Simulation summary

At the r2SCAN meta-GGA level, MgZnO₂ [Pmc2₁, no. 26] (+2% axial strain in the [100] direction) shows a calculated E_gap of 2.7 eV. Experimentally, Mg0.5Zn0.5O (alloy) has a band gap of 4.5 eV (film).
At the DFT (PBE) level, Hf₅Ge₃ [P6₃/mcm, no. 193] shows a mean atomic volume of 19 A^3/atom.
According to LDA (VWN), SrAl₂PbO₆ [P4/mmm, no. 123] (at 2 GPa) has an electronic density of states near the Fermi level (within about 0.2 eV) of 0.541 states/eV per atom.
At the r2SCAN meta-GGA level, NbTaC₂ [P4/mmm, no. 123] (keeping the HfTaC₂ lattice) shows an average nearest-neighbor distance of 2.268 Å and an avg. NN distance at the Nb site (6 neighbors) of 2.271 Å.
At the DFT (PBE) level, MgCd2ZnO4 [P3m1] shows a directionally averaged hole effective mass (harmonic mean) of 0.353 m_0.
According to SevenNet-l3i5 (machine-learned potential), MoFeB2 [Pmc21] (+2% biaxial strain in the (100) plane, other dimensions held) has a ΔE vs. the undeformed cell of 13.98 meV per atom and a mean in-plane stress (negative in compression) of 11.46 GPa.
According to r2SCAN meta-GGA, Hf₂WC₃ [I4/mmm, no. 139] has a heat of formation of -0.7 eV atom⁻¹.
According to HSE06 hybrid DFT, rutile (TiO₂) (+3% equibiaxial strain in (001)) has a calculated minimum direct energy gap of 3.339 eV. Experiment gives unstrained TiO2 (rutile, P42/mnm) a smallest direct gap of 3.2 eV.
According to HSE06@PBE, cubic Ba₂BiTaO₆ [Fm-3m, no. 225] (+2% axial strain in the [001] direction) has a calculated minimum direct energy gap of 3.813 eV. Experiment gives Ba2BiTaO6 (R-3) a band gap of 3.2 eV (film, 40 nm, optical absorption).
At the DFT (PBEsol) level, LiInO₂ [I4₁/amd, no. 141] (-1.5% equibiaxial strain in (001)) shows a total (electronic + ionic) dielectric constant of 21.
According to DFT (PBE), low cristobalite (SiO₂) has a lowest optical-branch frequency at the BZ center (negative for an imaginary mode) of 74.10 cm-1.
At the EAM (force field) level, CoNiCu2 [Cmmm] shows a lowest optical-branch frequency at the BZ center (negative for an imaginary mode) of 120.2 cm-1.
At the DFT (PBEsol) level, Heusler Co2MnSi [Fm-3m] shows an a-axis lattice constant of 5.560 Å, a crystallographic density Dx of 7.764 g/cc, an average nearest-neighbor distance of 2.407 Å, a shortest Si–neighbor distance in the first coordination shell of 2.407 Å and a longest Si–X distance (X = first-shell neighbor) of 2.407 Å. Experiment gives it a = 5.65 Å (polycrystal, X-ray diffraction).
According to GW (G0W0 from PBE), AuInCl₄ [C2/m, no. 12] (at 0.5 GPa) has a calculated minimum direct energy gap of 2.488 eV.
According to DFT (PBE), CuAlO₂ [R-3m, no. 166] has a calculated E_gap of 0.4 eV.
At the r2SCAN meta-GGA level, Ni₂In₃ [P-3m1, no. 164] (remark: doubtful: it includes the strain energy of another functional's geometry) shows a heat of formation of -0.2 eV atom⁻¹. When Ni2In3 (P-3m1) is measured, the formation enthalpy is -103.6 kJ/mol (298.15 K, experimental value quoted from Schmid).
At the GLLB-SC level, ZrBr₄ [P2/c, no. 13] shows a calculated E_gap of 4.7 eV.
According to DFT (PBE), Pt₃IrSi₄ [Pm, no. 6] (+1.5% equibiaxial strain in (001)) has an electronic density of states near the Fermi level (within about 0.2 eV) of 0.248 states/eV per atom, a ΔE vs. the undeformed cell of 6.124 meV per atom and a mean in-plane stress (negative in compression) of 4.307 GPa.
According to DFT (PBE), CdSiNSb [P3m1, no. 156] ([1-100] axis strained by +1.5%, remaining dimensions unchanged) has a ΔE vs. the undeformed cell of 1.648 meV per atom and a uniaxial stress σ (positive in tension) of 1.682 GPa.
At the r2SCAN meta-GGA level, Mo₃Sb₂ [R-3m, no. 166] (at 3 GPa) shows a ΔV/V0 of -2.143 %.
At the PBEsol+SOC level, LiNi₂Sn [Fm-3m, no. 225] shows an electronic density of states near the Fermi level (within about 0.2 eV) of 0.641 states/eV per atom and a mean magnitude of the group velocity on the Fermi surface of 5.155 10⁵ m/s.
At the DFT-LDA level, GaAlAsSb [I2₁2₁2₁, no. 24] shows a heat of formation of -0.3 eV atom⁻¹.
According to PET-MAD-S 1.6 (machine-learned potential), RbNb2O5 [Cmmm] (-0.75% biaxial strain in the (001) plane) has a ΔE vs. the undeformed cell of 1.771 meV per atom and a mean in-plane stress (negative in compression) of -2.990 GPa.
At the SevenNet-l3i5 (machine-learned potential) level, NiW₂ [Fm-3m, no. 225] shows a lowest optical-branch frequency at the BZ center (negative for an imaginary mode) of 138.9 cm-1.